Calculated properties

* orthorhombic tin monosulfide (Pnma), -2.4% biaxial strain parallel to (100): rVV10 (remark: without LO-TO splitting) ω<sub>max</sub>(Γ) 260 cm-1
* 2H-tungsten diselenide, ε<sub>biax</sub> = +1% in the (0001) plane, all other strains zero: LDA (remark: without LO-TO splitting) ω<sub>max</sub>(Γ) 307 cm-1; vs measured: unstrained WSe2 (P63/mmc): highest zone-centre phonon = 310 cm⁻¹ (resonant Raman scattering)
* NiBr2 (P42/mnm), on the lattice of CrBr2: rev-vdW-DF2 (remark: without LO-TO splitting) ω<sub>max</sub>(Γ) 205 cm-1
* C15 ScAl<sub>2</sub>, +4.5% biaxial strain parallel to (001): WC (remark: without LO-TO splitting) ω<sub>max</sub>(Γ) 433 cm-1
* GeTiO4 (Cmmm), on the lattice of GeSiO4: GGA-PBEsol (remark: without LO-TO splitting) ω<sub>max</sub>(Γ) 988 cm-1
* CuAlTi<sub>2</sub>O<sub>6</sub> (R3), uniaxial strain ∥ [1-100]: -3%: GGA-PBE (remark: without LO-TO splitting) ω<sub>max</sub>(Γ) 705 cm-1
* orthorhombic tridymite (silica) (C222<sub>1</sub>), uniaxial strain ∥ [100]: +1.2%: GGA-PBE (remark: without LO-TO splitting) ω<sub>max</sub>(Γ) 1221 cm-1; vs measured: unstrained SiO2 (rutile (stishovite), P42/mnm): highest zone-centre phonon = 967 cm⁻¹ (Raman scattering)
* CoCl2, sheet: GGA-PBE (remark: without LO-TO splitting) ω<sub>max</sub>(Γ) 244 cm-1
* Mn<sub>2</sub>ReCSn (P4/mmm): MACE-MPA-0 (machine-learned potential) (remark: without LO-TO splitting) ω<sub>max</sub>(Γ) 478 cm-1
* CuMg (Pm-3m): EAM (force field) (remark: without LO-TO splitting) ω<sub>max</sub>(Γ) 260 cm-1
* TaC (P-6m2), on the lattice of MoC: BLYP (remark: without LO-TO splitting) ω<sub>max</sub>(Γ) 568 cm-1
* willemite-II silicon nitride (I-43d), -3% biaxial strain parallel to (111): GGA-PBE (remark: without LO-TO splitting) ω<sub>max</sub>(Γ) 975 cm-1; vs measured: unstrained Si3N4 (P63/m): highest zone-centre phonon = 1047 cm⁻¹ (Raman)